Ga4Se3S (space group Cm) by MACE-MPA-0+D3(BJ) (machine-learned potential) -> formation energy per atom -0.63 eV atom⁻¹
wurtzite SiGe (space group P6<sub>3</sub>mc, #186) by optB88-vdW -> calculated min. direct gap 0.543 eV
Cd4ZnSe5 (space group Cm) by PW91 -> hole eff. mass (directional harmonic avg.) 0.165 m₀
wurtzite AlP (space group P63mc), (10-10) surface, 13.4 Å film by DFT (PBEsol) -> ionisation energy 5.70 eV
Bi<sub>4</sub>SeS<sub>3</sub>I<sub>4</sub> (space group Pm, #6) by r2SCAN meta-GGA (remark: doubtful: the cell and its end members may not have kept one structure) -> mixing enthalpy with respect to Pnma BiSI and Pnma BiSeI 1.506 meV/atom
B1 HfN (001), 13.6 Å film by DFT (PBEsol) -> electron work function 2.41 eV; vs experiment: HfN (Fm-3m): work function 3.7 eV
InGa<sub>4</sub>As<sub>3</sub>Sb<sub>2</sub> (space group Cm, #8) by PET-OMAD-S (machine-learned potential) (remark: without LO-TO splitting) -> ω<sub>max</sub>(Γ) 243 cm-1
1T-HfSe<sub>2</sub> (space group P-3m1, #164), nanosheet, 3 layers by PBE+D3(BJ) -> ionisation energy 5.44 eV
CoAgAl<sub>2</sub> (110) (space group P4/mmm, #123), 6.0 Å film by PET-OMat-S (machine-learned potential) -> E<sub>surf</sub> 1.35 J m-2
Sn<sub>2</sub>Ge<sub>2</sub>CSi<sub>7</sub> (space group Cm, #8) by DFT-LDA -> density of electronic states g(E) within roughly 0.4 eV on either side of the Fermi level 0.151 states/eV per atom
melilite-type Ba<sub>2</sub>ZnGe<sub>2</sub>O<sub>7</sub>, neutral O-site vacancy (next to 1 Ge), 24-atom cell by r2SCAN meta-GGA -> calculated max. energy gap near E<sub>F</sub> 3.224 eV, calculated gap between the highest occupied and lowest unoccupied levels 3.224 eV
MnSi<sub>2</sub> (101) (space group I4/mcm, #140), 9.0 Å film by PW91 (remark: doubtful) -> calculated band gap 0.00 eV
MgCd<sub>2</sub>Pr (space group Fm-3m, #225) by DFT (PBEsol) -> density of electronic states g(E) within roughly 0.4 eV on either side of the Fermi level 2.360 states/eV per atom, spin polarization P close to the Fermi level 81.40 %, maximum atom-resolved spin moment 2.184 Bohr magnetons
B3N2P (space group Cm), (010) surface, 5.3 Å film by PBE+D3(BJ) (remark: doubtful: the gap is so narrow that the bands may be crossed or inverted) -> calculated min. direct gap 0.689 eV
Pd<sub>2</sub>Si (10-10) (space group P-62m, #189), 22.4 Å film by DFT (PBEsol) -> electron work function 4.80 eV; vs experiment: Pd2Si (P-62m): work function 5.1 eV (approximate mid-value of reported values)
CoPtCu (11-20) (space group P3m1, #156), 4.0 Å film by EAM (force field) -> E<sub>surf</sub> 2.50 J m-2
YCu, film with its surfaces parallel to the (110) planes, about 7 Å thick, with Sc for the outermost Y by DFT (PBE) -> density of electronic states g(E) within roughly 0.2 eV on either side of the Fermi level 1.090 states/eV per atom
tetragonal γ-LiAlO<sub>2</sub> by MACE-MPA-0 (machine-learned potential) -> volume 10.9 Å3/atom; vs experiment: volume 10.52 Å³/atom (diffraction)
CoAl, (110) film, about 8 Å thick, with Ti for the outermost Al by DFT (PBE) -> density of electronic states g(E) within roughly 0.2 eV on either side of the Fermi level 0.898 states/eV per atom
NbWB<sub>2</sub> (space group Amm2, #38) by DFT-LDA -> formation energy per atom -0.65 eV atom⁻¹
TaSnS<sub>2</sub>Se<sub>2</sub> (space group Pm, #6), Sb incorporated on the Se sublattice (next to 2 Sn and 1 Ta), 1 in 8 by r2SCAN+rVV10 (remark: doubtful: it includes the strain energy of another functional's geometry) -> substitution energy E<sub>sub</sub> 1.50 eV
SnSi<sub>5</sub>Ge<sub>6</sub> (space group Pmm2, #25), neutral Si-site vacancy (site 1 of 3), 24-atom cell, from the pure elements by RPBE (remark: doubtful) -> formation enthalpy 2.01 eV
W<sub>2</sub>SSe<sub>3</sub> (space group Pmc2<sub>1</sub>, #26), nanosheet, 1 layer by r2SCAN+D3(BJ) (remark: doubtful) -> ionisation energy 5.59 eV
ZrSn<sub>2</sub>S<sub>6</sub>, nanosheet by DFT (PBE) -> calculated band gap 0.96 eV
Al<sub>2</sub>NP (space group R3m, #160), under -1.5% of biaxial strain in the (0001) plane (on the ordered crystal's own axes) by DFT (PBEsol) -> lattice parameter a 3.394 Å, c lattice constant 17.59 Å
SnGe7Si4 (space group P3m1) by DFT (PBEsol) -> formation energy per atom 0.07 eV atom⁻¹
HfZrSe<sub>2</sub>Te<sub>2</sub> (space group P3m1, #156) by DFT (PBEsol) (remark: doubtful: the k-mesh, or the interpolation on it, may be too coarse) -> density of electronic states g(E) within roughly 0.4 eV on either side of the Fermi level 0.243 states/eV per atom
RuNiAl<sub>2</sub> (110) (space group P4/mmm, #123), 8.4 Å film by PET-OMat-S (machine-learned potential) -> E<sub>surf</sub> 1.88 J m-2
Ag, film with its surfaces parallel to the (111) planes, about 12 Å thick, with Al for the outermost Ag by DFT (PBEsol) -> average nearest-neighbor distance 2.812 Å, separation of the outermost nuclei along the surface normal 9.270 Å, nearest-neighbour distance from a substitution site to the rest of the slab 2.799 Å
Al<sub>2</sub>ScInN<sub>4</sub> (space group R3m, #160), Hg incorporated on the In sublattice, 1 in 4 by DFT (PBEsol) -> calculated max. energy gap near E<sub>F</sub> 1.426 eV, calculated gap between the highest occupied and lowest unoccupied levels 0.000 eV
NiCu (space group C2/m, #12) by EAM (force field) -> volume 11.5 Å3/atom
In<sub>2</sub>CTe (11-20) (space group R3m, #160), 5.9 Å film by DFT (PBEsol) -> average nearest-neighbor distance 2.323 Å, film thickness (nucleus to nucleus) 4.723 Å, minimum atomic pair distance r<sub>min</sub> 2.113 Å